{"formula": "SrCo₂Si₂O₈", "sg": "C2", "xc": "PBE+U", "largest single-site spin moment (m_max) [Bohr magnetons]": 3.070}
{"formula": "Sn3N4", "sg": "I-43d", "xc": "LDA", "lowest optical-branch frequency at the BZ center (negative for an imaginary mode) [cm-1]": 89.32}
{"formula": "WS₂", "sg": "P6₃/mmc", "case": "-1.2% equibiaxial strain in (0001)", "xc": "r2SCAN+D3(BJ)-ATM", "V/N [A^3/atom]": 17.8, "lab value": "unstrained WS2 (P63/mmc): volume = 17.68 Å³/atom (diffraction)"}
{"formula": "willemite-II Si3N4", "sg": "I-43d", "case": "-1% biaxial strain in the (001) plane", "xc": "PBEsol", "remark": "without LO-TO splitting", "top zone-centre optical mode [cm-1]": 931, "lab value": "unstrained Si3N4 (P63/m): highest zone-centre phonon = 1047 cm⁻¹ (Raman)"}
{"formula": "InGaAlAs₃", "sg": "P3m1", "xc": "PBE", "formation energy per atom [eV/atom]": -0.33}
{"formula": "GeC", "sg": "R3̄m", "case": "external pressure of 1.5 GPa", "xc": "GLLB-SC", "orientationally averaged effective hole mass (harmonic average) [m_0]": 0.924}
{"formula": "WVS₄", "sg": "P6̄m2", "xc": "PBE+D3(BJ)", "mass per unit volume [g/cm^3]": 5.933, "mean nearest-neighbour distance [Å]": 2.374, "a-axis length [Å]": 3.146, "cell parameter along the c axis [Å]": 11.85, "average of the 6 shortest interatomic distances from the W site [Å]": 2.404}
{"formula": "Ga", "sg": "Cmce", "case": "+2.4% uniaxial strain along [010]", "xc": "PBEsol", "remark": "doubtful", "energy difference ΔE with respect to the unstrained lattice [meV per atom]": 3.965}
{"formula": "MoC", "sg": "P6₃/mmc", "xc": "r2SCAN", "V/N [A^3/atom]": 10.5}
{"formula": "CrTe₂", "case": "2D sheet", "xc": "PBEsol", "magnetic moment [Bohr magnetons per atom]": 0.00}
{"formula": "Mn₂PBr", "sg": "P3m1", "xc": "PET-OMat-S (machine-learned potential)", "remark": "not the ground state; doubtful: it relaxed to a cell whose proportions differ from the given one's by over 8%", "V/N [A^3/atom]": 24.2}
{"formula": "Ge₂CO₂", "sg": "I4̄m2", "xc": "PBE+D3(BJ)", "static k value": 9.1}